According to DFT-LDA, calcium zirconium oxide (I4/mcm, no. 140) has a mean electron mass of 0.87 electron masses. According to GGA-PBE, the (112̄0) facet of hcp elemental silver (film thickness 4.4 Å) has a mean distance to the nearest neighbour of 2.838 Å, a distance between the film's outermost nuclei of 2.807 Å and a shortest distance between two atoms of 2.807 Å. According to GGA-PBE, Al2 Ga1 In1 O8 Zn2 (Cm, no. 8) has an energy of mixing from Zn2InAl3O8 and Zn2InGa3O8 in the Cm structure of 12.78 meV/atom. According to r²SCAN, the (0001) facet of hexagonal germania (film thickness 9.6 Å) has an electron affinity of 4.80 eV. According to GGA-PBE, an As dopant on a P site in I1 P1 Pd8 (P4̄, no. 81) (1 in every 4 substituted) has a lattice constant a of 5.320 Å, a lattice constant c of 5.892 Å, a mean distance from the doped site to its 8 nearest neighbours of 2.465 Å and a change in volume per atom of 0.597 %. At the MACE-MPA-0 (machine-learned potential) level, the (110) facet of zinc-blende SiGe (F4̄3m, no. 216) (5.9 Å slab, dangling bonds saturated with H) shows a surface energy relative to the bulk and H2 molecules of 0.174 J/m². At the vdW-DF-cx level, Ca1 F8 Mg3 (Pm3̄m, no. 221) shows a volume of 11.2 Å³ per atom. According to GGA-PBEsol, Co1 Ni3 (I4/mmm, no. 139) has a volume of 10.4 Å³ per atom. At the r2SCAN+SOC level, a Bi dopant on a Hf site (site 2 of 3) in C1 Hf1 N1 Ta1 (P1, no. 1) (1 in every 6 substituted) (remark: doubtful: it includes the strain energy of another functional's geometry) shows a substitution energy of 8.38 eV. At the GGA-PBEsol level, the (11-20) surface of InGaBi2 (P3m1) (9.2 Å film) shows a surface energy of 0.28 J/m². At the vdW-DF-cx level, sudovikovite (platinum diselenide) (remark: doubtful: the average over energy may be far from the value at the Fermi level itself, and can even change the other way) shows a density of states within about 0.4 eV of the Fermi level of 0.253 states/eV per atom. According to SevenNet-l3i5 (machine-learned potential), Cu3 Fe1 (P4/mmm, no. 123) has a lowest optical phonon at the zone centre (negative if imaginary) of 107.5 cm⁻¹. At the rVV10 level, an ultrathin sheet of Cu1 O2 Sn1 (P4mm, no. 99) (3-layer stack) shows a mean distance to the nearest neighbour of 2.042 Å and a height between the outermost atoms of 10.34 Å. According to PET-OMAD-S (machine-learned potential), a neutral Ag-on-In antisite in silver indium telluride (R3m, no. 160) (supercell size: 28 atoms, reference: pure elements) has a defect formation energy of 0.75 eV. According to GGA-PBE, the (010) facet of Cr1 P2 V1 (Imm2, no. 44) (film thickness 7.9 Å) (remark: doubtful) has a mean distance to the nearest neighbour of 2.314 Å, a distance between the film's outermost nuclei of 6.426 Å and a shortest distance between two atoms of 2.244 Å. According to GGA-PBEsol, the (11-20) surface of CaTlScN2 (R3m) (3.4 Å film) has a calculated band gap of 0.99 eV. According to HSEsol, the (001) facet of zirconium dioxide (Pnma, no. 62) (film thickness 19.4 Å) has an ionization potential of 7.16 eV. According to MACE-MPA-0 (machine-learned potential), Al1 As1 Co1 Ni1 (Pmc2₁, no. 26) (remark: without LO-TO splitting) has a top optical phonon of 334 cm⁻¹. According to GGA-PBE, Cu1 Pd3 Si2 Zr3 (P6̄2m, no. 189) has a density of states within about 0.4 eV of the Fermi level of 0.533 states/eV per atom. According to MACE-MPA-0+D3(BJ) (machine-learned potential), Cd2HfGeO6 (R3) has a volume of 11.6 Å³ per atom. At the GGA-PBEsol level, HfN (Immm) shows a density of states within about 0.4 eV of the Fermi level of 0.295 states/eV per atom, a Drude plasma energy (mean over directions) of 9.384 eV and a resistivity times mean free path, ρλ (mean over directions) of 6.439 10⁻¹⁶ Ω m². Experiment gives HfN (Fm-3m) a plasma energy of 7.3 eV (film, 295 K, Drude-Lorentz fit to published optical spectra). According to optB88-vdW, C2 Se3 Te1 Ti4 (Amm2, no. 38) has a volume of 20.9 Å³ per atom. According to r²SCAN, ilmenite-type magnesium metastannate (remark: doubtful: it includes the strain energy of another functional's geometry) has an energy of formation of -2.39 eV per atom. According to PBE+D3(BJ), a neutral Te-on-Sb antisite (site 2 of 3) in Sb3 Sc1 Se2 Te4 (Cm, no. 8) (calculated in a cell of 30 atoms) (remark: doubtful) has a net spin moment of the cell of 0.081 μB and a largest spin moment on one atom of 0.010 μB. At the SevenNet-l3i5 (machine-learned potential) level, InGaP2N4O2 (P1) shows a shear modulus (Hill average) of 51.11 GPa, a Young's modulus (Hill average) of 132.1 GPa, a highest zone-centre vibration of the computed cell of 1098 cm⁻¹, an energy of mixing from GaPN2O and InPN2O in the Cm structure of 5.690 meV/atom, a Poisson's ratio (Hill average) of 0.292 and a longitudinal speed of sound in a polycrystal of 6.341 km/s. At the PBEsol+D3 level, Ge3 O8 Si1 (C2/m, no. 12) shows a volume of 9.1 Å³ per atom. At the PET-OMAD-S+D3(BJ) (machine-learned potential) level, Bi1 I2 Sb1 Se2 (Pmc2₁, no. 26) shows a bulk modulus of 31 GPa. At the GGA-PBE level, the (100) facet of Lu1 Na1 S1 Se1 (I4₁md, no. 109) (film thickness 11.2 Å) shows a surface energy of 0.31 J/m². At the SevenNet-0+D3(BJ) (machine-learned potential) level, Ba3Sr3PbSnO2 (P-4m2) shows a shear modulus (Hill average) of 18.91 GPa, a Young's modulus (Hill average) of 49.52 GPa, a highest zone-centre vibration of the computed cell of 311.0 cm⁻¹, an energy of mixing from Sr6PbSnO2 and Ba6PbSnO2 in the P4/mmm structure of 12.10 meV/atom, a Poisson's ratio (Hill average) of 0.309 and a longitudinal speed of sound in a polycrystal of 3.474 km/s. According to GGA-PBE, the (0001) facet of Si1 Sn1 (P6̄m2, no. 187) (14.1 Å slab, dangling bonds saturated with H) has an ionization potential of 4.43 eV. At the GGA-PBE level, the (100) facet of As1 Ga3 P2 (I4̄m2, no. 119) (film thickness 5.8 Å) shows an ionization potential of 5.13 eV. According to PBE+D3(BJ), a Ta dopant on a Nb site in 3R-Nb₂CS₂ (with 7.14% tantalum) has a lattice constant a of 3.251 Å, a lattice constant c of 25.01 Å, a mean distance from the doped site to its 6 nearest neighbours of 2.343 Å and a change in volume per atom of 0.124 %.